First-principles data

Sc4InN5 (P4/nmm) by r²SCAN → mass density 4.34 g/cm³, decomposition energy (negative if stable) 43 meV/atom, cohesive energy of the solid 5.97 eV/atom, Fermi-level density of states 0.06 per eV per atom
Y3Al3V2O12 (Ia-3d) by r2SCAN+U → enthalpy of formation -3.4 eV/atom
Ba5Ru2O10 (P63/mmc) by r²SCAN → cell volume per atom 16 Å³/atom [experiment: volume 16.32 Å³/atom (293 K, diffraction)]
SrLuCuTe3 (Cmcm) by r2SCAN+rVV10 → compression modulus 45 GPa
NaGeRuO5 (C2/c), (110) surface plane by r²SCAN → ionization potential (IP) 5.7 eV
CuAlO3 (Fddd) by r2SCAN+U → modulus of elasticity in shear 103 GPa, modulus of elasticity 255 GPa
NiPt7 (Fm-3m) by r2SCAN+DMFT at 600 K with a fixed double counting → relative DMFT spectral weight of the magnetic ions at the poorer gap edge (taken as 0 for no gap or a gap set by a wide band) 0.00 %
SrCr2Te4 (Imma) by r2SCAN+rVV10 → compression modulus 43 GPa
Co7Rh (Fm-3m), double counting: fixed, bands: pbesol, kelvin: 600 by PBEsol+DMFT at 600 K with a fixed double counting, paramagnetic → theoretical paramagnetic-phase band gap from dynamical mean-field theory 0.0 eV, m*/m_band (DMFT) 2.20, γ_DMFT per f.u. 106.4 mJ/(mol K²), DMFT long-time local moment along one axis in the paramagnetic state, maximum over sites 0.84 μ_B, largest instantaneous local magnetic moment along one axis from DMFT 1.65 μ_B
Si4Se9 (P21) by r2SCAN+rVV10 → magnetization M 0.0 μB/atom
GaNbTe3 (C2/m) by r2SCAN+rVV10 → mass density 6.31 g/cm³, decomposition energy (negative if stable) 107 meV/atom, cohesive energy of the solid 3.85 eV/atom
Pb8O7S (Pm) by r2SCAN+rVV10 → cell volume per atom 20 Å³/atom
SrMn3O4 (I-42m) by r2SCAN+U → cell volume per atom 14 Å³/atom
KSr5Ti4NbVN12 (P4mm) by r²SCAN → cell volume per atom 15 Å³/atom
Cu3In2Ga3P2S6 (P-4m2) by r2SCAN+rVV10 → enthalpy of formation -0.6 eV/atom
Sr2CrTiO6 (Fm-3m) by r2SCAN+U → compression modulus 189 GPa
MgZrTe3 (Pnma) by r2SCAN+rVV10 → magnetization M 0.0 μB/atom
Fe3Sb2O4Br4 (Cmce) by r2SCAN+U+rVV10 → mass density 4.68 g/cm³, decomposition energy (negative if stable) -2 meV/atom
CoAuO2 (P63/mmc), (10-10) surface, no spin by r²SCAN → surface energy 1.3 J/m2
CsPdF4 (C2/c), (111) surface plane by r²SCAN (remark: may be polar) → surface energy 0.3 J/m2
cubic iron germanide by r²SCAN → compression modulus 106 GPa [experiment: bulk modulus 135 GPa (cubic B20, 230 K, high-pressure synchrotron powder diffraction)]
Zn3Hf4N4 (P3m1), nonmagnetic calculation by r²SCAN → cell volume per atom 14 Å³/atom
CuHf2O5 (Pc) by r²SCAN → magnetization M 0.0 μB/atom
Al3TiO6 (P2/c) by r²SCAN → mass density 4.16 g/cm³, cohesive energy of the solid 6.49 eV/atom
Sb2F5 (P2) by r2SCAN+rVV10 → enthalpy of formation -2.4 eV/atom
MnTiO4 (Pmn21), (001) surface by r2SCAN+U → surface energy 1.3 J/m2
Sr2Gd2O5 (R3m) by r²SCAN → magnetization M 0.0 μB/atom
LaHfSbO6 (P-1) by r2SCAN+rVV10 → enthalpy of formation -3.0 eV/atom
YMnTe3 (Cmcm) by r2SCAN+rVV10 → mass density 6.39 g/cm³, decomposition energy (negative if stable) 43 meV/atom, cohesive energy of the solid 4.10 eV/atom, Fermi-level density of states 0.35 per eV per atom
BaBi2O5 (Cmcm), (112) surface plane by r²SCAN → surface energy 0.4 J/m2
TaRe2C2 (R-3m) by r²SCAN → modulus of elasticity in shear 224 GPa, modulus of elasticity 561 GPa
MgPdV2O6 (C2/m) by r2SCAN+U → magnetization M 0.0 μB/atom